BiTeS [C2/m] | vdW-DF3-opt2 (remark: doubtful: it includes the strain energy of another functional's geometry) | enthalpy of formation -0.28 eV per atom
BiAg2BaAs(1 0 0) slab [#129], film 9.4 angstroms in thickness | TM | work function φ 3.67 eV
NiPdScMg [#216], Pd_{Ni}⁰, 32-atom supercell | AM05 | average DOS within approximately ±0.4 eV of the Fermi level 0.610 states/eV per atom
Al8NiZr2 [#123], V_{Al}⁰ (site 2 of 3), 33-atom supercell | r2SCAN meta-GGA | average DOS within approximately ±0.4 eV of the Fermi level 0.323 states/eV per atom
Ni5Pt3Ge5Si3 [#8], V_{Ge}⁰ (site 2 of 4), 32-atom supercell | HSE06 hybrid DFT (remark: doubtful: the average over energy may be far from the value at the Fermi level itself, and can even change the other way) | average DOS within approximately ±0.4 eV of the Fermi level 0.232 states/eV per atom
hexagonal InNi3(10-10) slab, film 13.7 angstroms in thickness | r2SCAN meta-GGA | calculated Eg 0.00 eV; vs experiment: bulk InNi3 (P63/mmc): band gap = 0 eV (a metal, no gap)
MgAg2InF7 [Imma], Al substituting for In, 1 in 4 | GGA-PBEsol | calculated largest eigenvalue gap in the neighborhood of the Fermi level 1.235 eV | calculated occupied-unoccupied gap 1.235 eV
ZnCdSSe [#156] | PBEsol+D3(BJ) | calculated largest eigenvalue gap in the neighborhood of the Fermi level 0.615 eV | calculated occupied-unoccupied gap 0.615 eV; vs experiment: Cd0.5Zn0.5S0.5Se0.5 (wurtzite, P63mc): band gap = 2.43 eV (film, 300 K, optical transmission)
AlPt2Mn(1 1 0) slab [#123], film 4.0 angstroms in thickness | GGA-PBEsol (remark: not the ground state) | average DOS within approximately ±0.2 eV of the Fermi level 0.503 states/eV per atom | largest atomic spin magnetic moment 4.107 Bohr magnetons
nickel metavanadate(0 1 0) slab [#38], film 10.7 angstroms in thickness | PBEsol+U | largest atomic spin magnetic moment 1.701 Bohr magnetons
AsNF2 [Cmc21] | PET-MAD-S 1.6+D3(BJ) (machine-learned potential) | average volume per atom 14.7 Å^3/atom
InPd7 [#225], Ag_{In}, on 1 of 4 sublattice sites | optB88-vdW | average DOS within approximately ±0.4 eV of the Fermi level 1.229 states/eV per atom